Calculated properties

Q: What does PBE give for MnFePt₂ (space group I-4m2) (-1.5% [001] uniaxial strain)?
A: The net magnetic moment μ is 0.14 μ_B/atom.

Task: estimate the PBE result for TaTi₃Si₂Ge₂ (space group Pmmm) (-4.5% biaxial strain in (100), no Poisson relaxation) (remark: doubtful: the average over energy may be far from the value at the Fermi level itself, and can even change the other way).
Answer: DOS near E_F (about ±0.2 eV) 0.571 states/eV per atom

Task: estimate the PBEsol result for Ge₂SiN₄ (space group Cc) (ε_biax = +1.5% in the (001) plane).
Answer: mean in-plane stress (negative in compression) 6.535 GPa

Q: What does RPBE give for PdPb₂ (space group I4/mcm) (pressure: 2 GPa)?
A: The DOS near E_F (about ±0.2 eV) is 0.477 states/eV per atom.

Q: What does WC give for RuIr₂Co (space group C2/m) (ε_biax = -1.6% in the (001) plane)?
A: The net magnetic moment μ is 0.27 μ_B/atom.

Task: estimate the PW91 result for BaB₂C₆ (space group Amm2) (remark: doubtful: it includes the strain energy of another functional's geometry).
Answer: formation energy -0.27 eV per atom

Task: estimate the PBEsol result for silica (space group Cmce).
Answer: formation energy -2.88 eV per atom
As measured, SiO2 (P3221) has a formation enthalpy of -910.6 kJ/mol (298.15 K, CODATA key value).

Q: What does PET-OMat-S (machine-learned potential) give for SC16 GaAs (space group Pa-3) (remark: without LO-TO splitting)?
A: The highest phonon wavenumber at q = 0 (without LO–TO splitting) is 235 1/cm.
In the lab, GaAs (F-43m) shows a highest zone-centre phonon of 269.1 cm⁻¹ (polycrystal, 295 K, micro-Raman).

Task: estimate the PBEsol result for a sheet of GeO.
Answer: lowest zone-centre optic mode frequency (negative when imaginary) 119.7 1/cm

Task: estimate the PBEsol result for K₆Cl₅Br (space group Cmmm).
Answer: m_e* 0.38 m_e

Q: What does rSCAN give for Ti₂TaVSi₄ (space group Pmmm) (+2.4% [100] uniaxial strain)?
A: The DOS near E_F (about ±0.2 eV) is 0.549 states/eV per atom.

Q: What does PBE+U give for Dy₂MnSbO₇ (space group Imma)?
A: The formation energy is -2.96 eV per atom.

Q: What does PBEsol give for Cu₂FeSSe₂ (space group P3m1) (+1% [11-20] uniaxial strain)?
A: The a-axis lattice constant is 3.749 Å, the c is 17.20 Å, the ρ is 5.871 g/cm³, the average nearest-neighbour interatomic distance is 2.287 Å, the shortest center-to-vertex distance in the S coordination polyhedron is 2.214 Å and the maximum first-shell S–neighbour separation r_max is 2.497 Å.

Task: estimate the GLLB-SC result for Al₂AsSb (space group Pmn2₁) (ε = -4.5% along [010], all other strain components zero).
Answer: m_e* 0.33 m_e

Task: estimate the PET-OMAD-S (machine-learned potential) result for cubic rubidium lead iodide (space group Pm-3m).
Answer: polycrystalline longitudinal sound velocity 2.342 km/s, isotropic aggregate V_S 1.187 km/s and θ_D from the mean sound velocity 108.7 K

Q: What does MACE-MPA-0 (machine-learned potential) give for HfTaNbC₃ (space group P3m1)?
A: The V/N is 11.6 Å³ per atom.

Task: estimate the r2SCAN result for hieratite (potassium hexafluorosilicate).
Answer: V/N 14.4 Å³ per atom
In experiments on K2SiF6 (Fm-3m), the volume is 14.99 Å³/atom (diffraction).

Task: estimate the PBEsol result for RuNiCo₃ (space group I4mm).
Answer: theoretical E_g 0.00 eV

Q: What does GW (G0W0 from PBE) give for cubic BaSnO3 (space group Pm-3m)?
A: The theoretical direct gap E_g,dir is 1.821 eV.
When it is measured, the smallest direct gap is 3.5 eV (cubic perovskite, approximate).

Task: estimate the r2SCAN result for TaW₃S₈ (space group Pmm2).
Answer: DOS near E_F (about ±0.4 eV) 0.230 states/eV per atom

Q: What does PBE give for TiPdSi₂ (space group Pmc2₁) (ε_biax = +3% in the (001) plane) (remark: doubtful: the average over energy may be far from the value at the Fermi level itself, and can even change the other way)?
A: The DOS near E_F (about ±0.2 eV) is 0.416 states/eV per atom.

Q: What does PBE give for triiron silicide (space group Pm-3m) (fixed Fe₃Ge cell)?
A: The DOS near E_F (about ±0.2 eV) is 0.756 states/eV per atom, the average v_F is 2.507 10⁵ m/s, the spin polarization around the Fermi energy is -58.44 % and the largest atomic spin magnetic moment is 2.177 Bohr magnetons.
When unstrained Fe3Si (Fm-3m) is measured, the ordered moment is 1.2 μB (for Fe).

Task: estimate the PET-OMat-S (machine-learned potential) result for AsTe (space group Fm-3m) (ε_biax = +1% in the (111) plane).
Answer: strain energy 0.585 meV per atom and mean in-plane stress (negative in compression) 0.393 GPa

Q: What does PBE+D3(BJ) give for W₂Zr₂S₃Se₅ (space group P3m1)?
A: The V/N is 21.0 Å³ per atom.

Q: What does LDA give for TaFe₂ (space group P6₃/mmc)?
A: The net magnetic moment μ is 0.00 μ_B/atom.

Task: estimate the PBEsol result for HgZn₂Te₃ (space group P6₃mc).
Answer: single-crystal elastic constant C33 91.98 GPa, single-crystal elastic constant C44 15.93 GPa, Poisson's ratio (Hill) 0.318, polycrystalline longitudinal sound velocity 3.303 km/s, isotropic aggregate V_S 1.705 km/s and θ_D from the mean sound velocity 182.9 K

Task: estimate the PBE result for Hf₂TiMoSi₄ (space group Pmmm) (pressure: 16 GPa).
Answer: V/N 14.5 Å³ per atom

Q: What does SevenNet-0 (machine-learned potential) give for CuTaCo₂ (space group P4/mmm)?
A: The V/N is 12.3 Å³ per atom.

Q: What does PBEsol give for Ta₂WRu (space group P4/mmm) (-3% [110] uniaxial strain)?
A: The a-axis lattice constant is 3.150 Å, the c is 6.402 Å, the ρ is 16.93 g/cm³, the average nearest-neighbour interatomic distance is 2.701 Å, the shortest center-to-vertex distance in the Ta coordination polyhedron is 2.700 Å and the maximum first-shell Ta–neighbour separation r_max is 2.785 Å.

Task: estimate the PET-MAD-S 1.6 (machine-learned potential) result for InBSb₂ (space group R3m).
Answer: single-crystal elastic constant C44 28.49 GPa, Poisson's ratio (Hill) 0.273, calculated Vickers hardness (empirical relation) 4.279 GPa, polycrystalline longitudinal sound velocity 3.900 km/s, isotropic aggregate V_S 2.178 km/s and θ_D from the mean sound velocity 244.8 K

Q: What does SevenNet-0 (machine-learned potential) give for NaCl-type indium antimonide?
A: The V/N is 28.9 Å³ per atom.
When InSb (F-43m) is measured, the volume is 34.12 Å³/atom (diffraction).

Q: What does PBE give for VN (space group P63/mmc) (+1.5% biaxial strain in the (0001) plane)?
A: The V/N is 8.9 Å³ per atom.
In the lab, unstrained VN (Fm-3m) shows a volume of 8.79 Å³/atom (diffraction).